Computed values

triclinic Zr4Ti3N7 (P-1); DFT-r2SCAN; unit-cell edge length a: 3.139 Å; b-axis lattice constant: 7.057 Å; lattice parameter c: 7.698 Å
rhombohedral Mg2ZnWO6 (R3), Sb_Mg defect (site 2 of 2), 1 in 8; DFT-r2SCAN; unit-cell edge length a: 5.215 Å; atomic volume change ΔΩ/Ω_0: 3.416 %
orthorhombic Sr2Ag4GaSn3 (C222), Ba_Sr defect, 1 in 6; DFT-r2SCAN (remark: doubtful: the k-mesh, or the interpolation on it, may be too coarse); unit-cell edge length a: 6.627 Å; b-axis lattice constant: 6.608 Å; lattice parameter c: 11.38 Å; atomic volume change ΔΩ/Ω_0: 1.535 %
orthorhombic ordered PbS0.75Te0.25 (Cmmm); DFT-r2SCAN; unit-cell edge length a: 8.649 Å; b-axis lattice constant: 12.25 Å; lattice parameter c: 4.331 Å
Fe4IrCoSi2 (P-4m2); DFT-PBEsol; unit-cell edge length a: 3.985 Å; lattice parameter c: 5.664 Å
In2Al2AsSb3 (P3m1); DFT-r2SCAN; unit-cell edge length a: 4.410 Å; lattice parameter c: 14.52 Å; calculated density: 4.914 g/cc; average nearest-neighbour interatomic distance: 2.642 Å; shortest nearest-neighbor distance: 2.472 Å
BaYNO (Pca21); DFT-HSE06; unit-cell edge length a: 7.114 Å; b-axis lattice constant: 8.439 Å; lattice parameter c: 5.570 Å; calculated density: 5.090 g/cc; average nearest-neighbour interatomic distance: 2.331 Å; shortest nearest-neighbor distance: 2.234 Å
BaSi2 (Pnma); DFT-PBEsol; unit-cell edge length a: 8.827 Å; b-axis lattice constant: 6.633 Å; lattice parameter c: 11.35 Å; vs observed: a = 8.92, b = 6.75, c = 11.57 Å (diffraction, on the paper's own axes)
rhombohedral Sc2Rh4ZnSn (R-3m), In_Zn defect, 1 in 4; DFT-r2SCAN; unit-cell edge length a: 4.465 Å; lattice parameter c: 21.89 Å; ⟨d⟩ from the doped site to its 8 NNs: 2.765 Å; atomic volume change ΔΩ/Ω_0: 1.327 %
hexagonal MnHgSe2 (P63/mmc); DFT-r2SCAN; unit-cell edge length a: 3.541 Å; lattice parameter c: 19.07 Å
tetragonal CeCuOTe (P4/nmm); DFT-PBEsol; unit-cell edge length a: 4.033 Å; lattice parameter c: 9.212 Å; calculated density: 7.697 g/cc; average nearest-neighbour interatomic distance: 2.479 Å; shortest nearest-neighbor distance: 2.340 Å; vs observed: a = 4.15 Å (single crystal, 153 K, single-crystal X-ray diffraction)
CoAl6Si2 (P31m); DFT-r2SCAN; unit-cell edge length a: 6.545 Å; lattice parameter c: 3.668 Å